Computed values

DFT (r2SCAN) predicts that Ga3 S6 Sc1 (R$\bar{3}$, rhombohedral) has a theoretical E$_{g}$ of 1.62 eV.

hybrid DFT (HSE06) gives Ir2 O7 Sr3 (P2/c, monoclinic) a theoretical E$_{g}$ of 1.31 eV. As measured, Ir2 O7 Sr3 (phase not stated) has a band gap of 0.18 eV (charge gap).

r2SCAN+rVV10 predicts that Ge2 K2 O6 Zn1 (C222$_{1}$, orthorhombic) has a theoretical E$_{g}$ of 3.59 eV.

r2SCAN+U gives La1 Mo1 O4 (C2/c, monoclinic) a theoretical E$_{g}$ of 1.12 eV.

r2SCAN+rVV10 gives stillwellite-type LBGO (P3$_{1}$, trigonal) a theoretical E$_{g}$ of 4.83 eV.

DFT (r2SCAN) gives Li1 N5 Ti4 (I4/m, tetragonal) a theoretical E$_{g}$ of 0.00 eV.

G0W0 with spin-orbit coupling predicts that Cd3 S1 Te2 (P3m1, trigonal) has a theoretical E$_{g}$ of 0.97 eV.

hybrid DFT (HSE06) predicts that marcasite iron ditelluride has a theoretical E$_{g}$ of 1.08 eV. As measured, it has a band gap of 0.92 eV (thermal gap).

an optimally tuned hybrid with spin-orbit coupling gives Be2 Mg1 Te3 (Cmc2$_{1}$, orthorhombic) a theoretical E$_{g}$ of 3.46 eV.

hybrid DFT (HSE06) predicts that NaTiO(BO3) (Pnma) has a theoretical E$_{g}$ of 3.56 eV.

DFT (r2SCAN) gives Al1 Ba1 Ga1 O4 (C2, monoclinic) a theoretical E$_{g}$ of 4.30 eV.

hybrid DFT (HSE06) predicts that Al2SnO4 (Ama2) has a theoretical E$_{g}$ of 4.68 eV.

hybrid DFT (HSE06) gives alpha-NaOH (Cmcm) a theoretical E$_{g}$ of 4.92 eV.

DFT (r2SCAN) gives wolframite-type magnesium molybdate a theoretical E$_{g}$ of 2.91 eV. Measurements on MgMoO4 (C2/m) find an optical gap of 4.97 eV (the energy at which the edge's Urbach tails converge, from 100 to 500 K, by optical absorption, on a single crystal).

hybrid DFT (HSE06) gives Ag2 Hg1 Pb1 S1 Te3 (Cm, monoclinic) a theoretical E$_{g}$ of 0.00 eV.

DFT (r2SCAN) predicts that Be1 Cd3 S4 (Pmn2$_{1}$, orthorhombic) has a theoretical E$_{g}$ of 2.19 eV.

hybrid DFT (HSE06) predicts that thiourea phase V (thiocarbamide) has a theoretical E$_{g}$ of 4.43 eV.

DFT (r2SCAN) predicts that Ir3 Ru4 (P6$_{3}$/mmc, hexagonal) (nonmagnetic calculation) has a theoretical E$_{g}$ of 0.00 eV.

hybrid DFT (HSE06) predicts that In2 S1 Se2 (R3m, rhombohedral) has a theoretical E$_{g}$ of 1.58 eV.

DFT (r2SCAN) predicts that NdZnAsO (P4/nmm) (remark: 4f levels left out) has a theoretical E$_{g}$ of 1.18 eV. When it is measured, the band gap is 1.9 eV (optical).

hybrid DFT (HSE06) gives HgO2 (Pbca) a theoretical E$_{g}$ of 2.21 eV.

hybrid DFT (HSE06) gives Ag1 Al1 P2 S6 (C2, monoclinic) a theoretical E$_{g}$ of 2.82 eV.

hybrid DFT (HSE06) predicts that bismuth(III) arsenate (I4$_{1}$/amd, tetragonal) has a theoretical E$_{g}$ of 4.86 eV.

hybrid DFT (HSE06) predicts that lanthanum gallium garnet (Ia$\bar{3}$d, cubic) has a theoretical E$_{g}$ of 4.77 eV.